Simulation summary

cubic RhY4Se3 (I-43m) was studied in DFT (r2SCAN), where its modulus of rigidity (G) equals 42 GPa and its Young's modulus E equals 105 GPa.
infinite-layer SrFeO2 (P4/mmm) was studied in r2SCAN+U, where its modulus of rigidity (G) equals 68 GPa and its Young's modulus E equals 170 GPa.
Within DFT (r2SCAN), tetragonal NiMgN (P42/mmc) is found to have a modulus of rigidity (G) of 60 GPa and a Young's modulus E of 157 GPa.
Within DFT (r2SCAN), Pb2Sc9N6S2 (P-3m1) is found to have a modulus of rigidity (G) of 85 GPa and a Young's modulus E of 205 GPa.
Within DFT (r2SCAN), monoclinic SrSO4 (P21/c) is found to have a modulus of rigidity (G) of 33 GPa and a Young's modulus E of 86 GPa. In the lab, SrSO4 (celestite, Pnma) shows a shear modulus of 21.5 GPa (single crystal, 298 K, isotropic average).
Within DFT (r2SCAN), RbNi14Cu7Zn5Te2 (P4mm) is found to have a modulus of rigidity (G) of 44 GPa and a Young's modulus E of 116 GPa.
hexagonal Ni5La (P6/mmm) was studied in DFT-LDA, where its modulus of rigidity (G) equals 68 GPa and its Young's modulus E equals 179 GPa. Measurements on it find a shear modulus of 62.34 GPa (polycrystal, 0 K, resonant ultrasound) and a Young's modulus of 162.8 GPa (0 K, resonant ultrasound).
WCd7As16 (I222) was studied in r2SCAN+rVV10, where its modulus of rigidity (G) equals 21 GPa and its Young's modulus E equals 54 GPa.
monoclinic LiTlBa2Mg4W2O24P4 (C2) was studied in r2SCAN+rVV10, where its modulus of rigidity (G) equals 41 GPa and its Young's modulus E equals 106 GPa.
Within DFT (r2SCAN), orthorhombic GaHf3N (Cmcm) is found to have a modulus of rigidity (G) of 104 GPa and a Young's modulus E of 260 GPa.
Within DFT (r2SCAN), orthorhombic Ti3HfGe4Sb4 (Pmma) is found to have a modulus of rigidity (G) of 83 GPa and a Young's modulus E of 198 GPa.
tetragonal Na4SiO4 (P-421c) was studied in DFT (r2SCAN), where its modulus of rigidity (G) equals 22 GPa and its Young's modulus E equals 56 GPa.
monoclinic B7C2N7 (Cm) was studied in DFT (r2SCAN), where its modulus of rigidity (G) equals 95 GPa and its Young's modulus E equals 229 GPa.
pyrite-type Bi2Pt was studied in DFT (r2SCAN), where its modulus of rigidity (G) equals 35 GPa and its Young's modulus E equals 92 GPa.
Within DFT (r2SCAN), hexagonal Cu3Pt2Na (P6/mmm) is found to have a modulus of rigidity (G) of 58 GPa and a Young's modulus E of 152 GPa.
AlV4C3 MAX phase (P63/mmc) was studied in DFT (r2SCAN), where its modulus of rigidity (G) equals 178 GPa and its Young's modulus E equals 425 GPa.